With r2SCAN, we obtain for bcc Nb a K_0 of 174 GPa. As measured, it has a bulk modulus of 170 GPa (bcc).
Calculations on SiC in R3m, No. 160 with MACE-MPA-0 (machine-learned potential) yield a lowest optical phonon frequency at Γ (imaginary shown as negative) of 116.8 cm-1.
Calculations on AlGa₃P₃Sb in P3m1, No. 156 (-3% (101̄0) biaxial strain) with PBEsol yield a mean atomic volume of 21.3 Å³ per atom.
With PW91, we obtain for CaCu5-type LaNi5 in P6/mmm a mean density of states in a window of roughly ±0.2 eV centred on E_F of 0.971 states/eV per atom, a spin polarisation of the electronic states near the Fermi level of -40.17 % and a maximum site-projected spin moment of 0.341 Bohr magnetons.
Calculations on BaCaMg4As4 in P2/m with PBEsol yield a polycrystalline shear wave velocity of 3.023 km s⁻¹ and a Debye temperature derived from elastic moduli of 341.2 K.
With PBEsol, we obtain for CoRu₄ in R3̄m, No. 166 (+2.4% (0001) biaxial strain) a mean density of states in a window of roughly ±0.2 eV centred on E_F of 1.360 states/eV per atom, a spin polarisation of the electronic states near the Fermi level of -8.46 % and a maximum site-projected spin moment of 1.520 Bohr magnetons.
Calculations on epsilon-FeSi in P213 (+2.4% uniaxial strain along [001], other dimensions held) with HSE06 (remark: doubtful: the step to a band edge, which was taken from another method's bands, may not hold here) yield a calculated band gap of 1.43 eV. Experimentally, unstrained FeSi (cubic, P213) has a band gap of 0.06 eV (single crystal, electrical resistivity).
With PET-OMAD-S (machine-learned potential), we obtain for SnSi4C5 in P3m1 a K_0 of 192 GPa.
With PBEsol, we obtain for β′-MoO₃ a lattice parameter a of 7.256 Å, a unit cell dimension b of 7.648 Å, a lattice constant c of 10.68 Å, a D_calc of 4.385 g/cm^3, an average nearest-neighbour interatomic distance of 1.769 Å and a β (conventional cell) of 132.6 °. In the lab, it shows a = 7.425 Å (neutron powder diffraction, on the paper's own axes). In the lab, MoO3 (rhombic, Pnma) shows a density of 4.7 g/cm³.
Calculations on Ag in Fm-3m with r2SCAN yield an average Fermi velocity of 14.66 10⁵ m/s, a Voigt–Reuss–Hill shear modulus of 30.46 GPa, a Hill Young's modulus E_H of 83.36 GPa, an elastic stiffness constant C11 of 126.9 GPa, an elastic stiffness constant C12 of 94.58 GPa and an elastic stiffness constant C44 of 46.54 GPa. In the lab, it shows a shear modulus of 28 GPa (single crystal), a Young's modulus of 82.7 GPa (293 K, isotropic aggregate), a C11 of 119 GPa (single crystal), a C12 of 89.7 GPa (single crystal, 293 K, isothermal) and a C44 of 46 GPa (cubic, single crystal, 298 K).
With AM05, we obtain for CsLiCrO4 in F-43m (remark: without LO-TO splitting) a highest Γ-point phonon frequency of 950 cm-1.
Calculations on CSiO₄ in F4̄3m, No. 216 with MACE-MPA-0+D3(BJ) (machine-learned potential) yield a K_0 of 186 GPa.